Computed values

Compound	Space group	Case	Theory	Remark	Result	measured
magnesium antimonide	Pn-3m, #224	-	GGA-PBEsol	-	volume 28.9 Å³ per atom	Mg3Sb2 (P-3m1): volume 26.18 Å³/atom (diffraction)
ordered Hf0.5Ti0.5Ge	Pmma, #51	-	WC	-	density of states N(E) averaged over approximately EF ± 0.2 eV 0.478 states/eV per atom	-
CSi3	P-4m2, #115	-	GGA-PBE	-	volume 14.9 Å³ per atom	-
zinc metasilicate ilmenite	-	-	MACE-MPA-0 (machine-learned potential)	-	E − E(C2/m) -69.90 meV per atom	-
ordered MoSe1.5Te0.5	P3m1, #156	ordered, space group P3m1, 24% unlike pairs	r²SCAN+D3(BJ)	-	volume 21.6 Å³ per atom	-
Mg4As2S	P3m1	-	SevenNet-0 (machine-learned potential)	-	enthalpy of formation -0.63 eV per atom	-
SnFCl	P4/nmm, #129	-	GGA-PBEsol	-	volume 18.9 Å³ per atom	SnFCl (Pnma): volume 22.59 Å³/atom (diffraction)
trigonal tellurium	-	under +2.25% shear between [1-100] and [11-20]	r²SCAN+D4	-	ΔE vs. the undeformed cell 0.598 meV per atom; σ_shear 0.247 GPa	-
V2TaCrC4	C2/m, #12	-	r²SCAN	-	density of states N(E) averaged over approximately EF ± 0.2 eV 0.316 states/eV per atom; spin polarization P close to the Fermi level -36.19 %; largest atomic spin magnetic moment 1.902 μB	-
Hf4CrN5	I4/m, #87	biaxially strained by -2% in the (001) plane	MACE-MPA-0 (machine-learned potential)	-	volume 10.9 Å³ per atom	-
cadmium(II) sulfide	P63mc, #186	with the lattice vectors of CdSe	HSE06@PBE	-	computed direct band gap 1.611 eV	unstrained CdS (hexagonal, P63mc): band gap 2.42 eV
Sr3Ni2O5	Immm, #71	biaxially strained by -1.2% in the (100) plane	rigid-ion Morse (force field)	doubtful: it relaxed to a cell whose proportions differ from the given one's by over 8%	ΔE vs. the undeformed cell 3.919 meV per atom; mean in-plane stress (negative in compression) -3.682 GPa	-
erniggliite (Tl2As2SnS6)	-	biaxially strained by -2.4% in the (0001) plane	r²SCAN	-	hole effective mass (harmonic mean over directions) 1.333 m_0; ΔE vs. the undeformed cell 10.87 meV per atom; mean in-plane stress (negative in compression) -2.726 GPa	-
zinc-blende gallium(III) phosphide	F-43m, #216	-	GGA-PBE	-	computed direct band gap 1.901 eV	smallest direct gap 2.76 eV (E0 transition)
CoNiF4	Cmmm, #65	-	GGA-PBE	-	largest atomic spin magnetic moment 2.626 μB	-
NbMo3C2N2	P3m1	+3.6% biaxial strain in the (0001) plane	GGA-PBEsol	-	density of states N(E) averaged over approximately EF ± 0.2 eV 0.301 states/eV per atom	-
Mo2SeTe3	P3m1	-	DFT-LDA	-	volume 22.5 Å³ per atom	-
rutile-type zirconium oxide	-	biaxially strained by +1.2% in the (100) plane	GGA-PBE	-	computed direct band gap 3.525 eV	unstrained ZrO2 (monoclinic, P21/c): smallest direct gap 5.3 eV (electron energy loss spectroscopy)
HfWO5	Pm, #6	biaxially strained by +2% in the (001) plane	GGA-PBEsol	-	length of lattice vector a 3.952 Å; cell length b 3.871 Å; c-axis length 6.535 Å; D_calc 7.469 g/cm3; average nearest-neighbor distance 1.901 Å; minimum first-shell distance around O 1.796 Å	-
RhCo11	Pmm2	at 15 GPa	DFT-LDA	-	computed bandgap energy 0.00 eV	-
Ru2PtCuAl	I4mm, #107	-	SevenNet-l3i5 (machine-learned potential)	-	volume 13.5 Å³ per atom	-
W2V2Se3Te5	P3m1, #156	spin polarisation off	DFT-LDA	doubtful: it includes the strain energy of another functional's geometry	energy relative to the ferromagnetically initialized configuration 7.42 meV per V atom	-
CoZnSiO4	Imma, #74	-	DFT-LDA	-	net spin moment 0.00 μB/atom	-
PtPdNi2Si4	Pm	-	RPBE	-	enthalpy of formation -0.50 eV per atom	-